First-principles data

| compound | space group | system | method | remark | result | lab value |
|---|---|---|---|---|---|---|
| cubic TaW | #227 | - | v2-sregTM | - | near-Fermi-level density of states (DOS, window half-width ≈ 0.2 eV) 0.735 states/eV per atom; ⟨vF⟩ 6.580 10⁵ m/s | - |
| tetragonal BaIn3Zn | #107 | Al_Zn, 1/5 substitution | DFT (r2SCAN) | - | unit cell dimension a 4.806 Å; unit-cell edge length c 11.94 Å; average of the 5 shortest interatomic distances from the doping site 2.840 Å; change in cell volume per atom 0.431 % | - |
| rhombohedral AuNi2Sn4 | #166 | - | DFT (LDA) | - | near-Fermi-level density of states (DOS, window half-width ≈ 0.4 eV) 0.383 states/eV per atom | - |
| trigonal CaPtSn | #157 | C_i^{×}, 27-atom cell, μi = μi(pure element) | DFT (LDA) | doubtful: it includes the strain energy of another functional's geometry | formation energy 2.20 eV | - |
| hexagonal AuCa3Ge2Sn3 (10-10) | #189 | 19.6 Å thick | hybrid DFT (HSE06) | - | work function Φ 3.06 eV | - |
| hexagonal MoTe2 | #186 | free-standing 2D crystal, N = 2 layers | r²SCAN+rVV10 | - | ionization potential 5.09 eV | MoTe2 (P63/mmc): ionisation energy = 4.9 eV ((0001) face, photoemission) |
| tetragonal Ga4Rh (001) | #114 | 13.0 Å thick | SCAN | - | work function Φ 4.60 eV | - |
| hexagonal IrRhTa (10-10) | #194 | 3.8 Å thick | rMS-RPBEl | - | near-Fermi-level density of states (DOS, window half-width ≈ 0.2 eV) 0.809 states/eV per atom | - |
| ScTiIr | Pnma | (001) surface, 7.7 Å film | PBEsol+DMFT | - | largest local d moment surviving at long times in the paramagnet 0.322 Bohr magnetons; largest instantaneous d-shell moment m_inst 1.642 Bohr magnetons; mass enhancement factor 1.139 | - |
| Mo4Cr5 | I4/mmm | (110) surface, 12.6 Å film | hybrid DFT (HSE06) | - | calculated energy band gap 0.00 eV | - |
| monoclinic Ga2S3 (010) | #8 | 7.3 Å thick | DFT (PBEsol) | doubtful: the cells may differ in a second way, such as a distortion that only some of them made, so their differences needn't come from the stated change | calculated energy band gap 2.37 eV | bulk Ga2S3 (Cc): band gap = 3.2 eV |
| Li2BaNb2O7 | I4/mmm | neutral Nb interstitial, 24-atom cell | WC | doubtful | net μ_spin per cell 0.125 Bohr magnetons; maximum site-projected spin moment 0.040 Bohr magnetons | - |
| orthorhombic Ir5NbV2 | #38 | - | DFT (LDA) | - | calculated energy band gap 0.00 eV | - |
| orthorhombic CuMg3Pd | #63 | v_Mg^{×} (site 3 of 3), supercell of 30 atoms | hybrid DFT (HSE06) | - | near-Fermi-level density of states (DOS, window half-width ≈ 0.4 eV) 0.298 states/eV per atom | - |
| triclinic HgS2Tl4 (100) | #2 | 3.9 Å thick | DFT (PBEsol) | - | calculated lowest direct band-gap energy E_dir 1.058 eV | - |
| tetragonal NOZr4 (110) | #109 | 8.0 Å thick | DFT (r2SCAN) | doubtful: it includes the strain energy of another functional's geometry | surface energy 2.41 J/m^2 | - |
| rhombohedral LuS2Tl (11-20) | #166 | 7.7 Å thick | DFT (PBEsol) | - | electron affinity 3.16 eV | - |
| Hf4NbC2N3 | Cm | Si substituting for C (site 1 of 2), 1 in 6 | hybrid DFT (HSE06) | - | substitutional energy 4.22 eV | - |
| Np2Se5 | P42/nmc | - | DFT (PBEsol) | - | unit cell dimension a 5.384 Å; unit-cell edge length c 10.38 Å | a = 5.449, c = 10.643 Å (100 K, diffraction) |
| CaCl2 | P42/mnm | In substituting for Ca, 1 in 8 | rVV10 | doubtful: it includes the strain energy of another functional's geometry | substitutional energy 5.05 eV | - |
| orthorhombic Cd6Pb2SSe4Te3 | #42 | - | hybrid DFT (HSE06) | - | mass per unit volume 5.669 g cm⁻³; nearest-neighbor distance averaged over all atoms 2.717 Å; unit cell dimension a 8.980 Å; b 9.062 Å; unit-cell edge length c 26.20 Å; Te–neighbour distance averaged over the 4 closest atoms 2.877 Å | - |
| tetragonal AgIn4 (110) | #87 | 19.5 Å thick | optB88-vdW | doubtful: it includes the strain energy of another functional's geometry | surface energy 0.42 J/m^2 | - |
| monoclinic In3NP2 | #8 | C_N (site 2 of 2), 1/6 substitution | hybrid DFT (HSE06) | - | substitutional energy 2.32 eV | - |
| orthorhombic Nb2Ni3Rh3 | #47 | Rh_Ni^{×} (next to 4 Nb, 4 Ni and 4 Rh), supercell of 32 atoms | DFT (r2SCAN) | - | average outward relaxation of the first-neighbor shell around the defect 0.028 Å; greatest distance moved by any host atom 0.044 Å | - |
| La4SnSbSe2 | P2/m | neutral La vacancy (next to 1 Sb, 3 Se and 2 Sn), 32-atom cell | HSEsol | - | near-Fermi-level density of states (DOS, window half-width ≈ 0.4 eV) 0.274 states/eV per atom | - |
| trigonal F2O6P2Zr | #164 | free-standing 2D crystal, number of layers: 1 | SevenNet-l3i5+D3(BJ) (machine-learned potential) | - | cleavage energy Ecl 0.30 J/m^2 | - |
| cubic CdF6Zr (001) | #225 | 4.2 Å thick | r²SCAN+rVV10 | - | electron affinity 4.26 eV | - |
| Pd4Si | - | (101)-cut slab, ≈9 Å thick, Pd → Pt substitution at the outermost Pd sites | DFT (PBEsol) | - | nearest-neighbor distance averaged over all atoms 2.358 Å; vertical height h between the lowest and highest atoms 7.773 Å; distance from a substituted site to the nearest host atom in the film 2.261 Å | - |
| SrOs2O6 | P-31m | (10-11) surface, 10.2 Å film | HISS+SOC | - | calculated energy band gap 0.31 eV | - |
| tetragonal InSn2Y2 (100) | #127 | 11.6 Å thick | hybrid DFT (HSE06) | doubtful: it includes the strain energy of another functional's geometry | surface energy 0.77 J/m^2 | - |
| hexagonal AuGeHf4N2 | #187 | As_Au, 1/4 substitution | DFT (r2SCAN) | - | substitutional energy -0.20 eV | - |
| BaSr3Cd4Sb4Br4 | Pm | - | DFT (PBEsol) | doubtful: the gap is so narrow that the bands may be inverted | hole effective mass (harmonic mean over directions) 0.240 m_0 | - |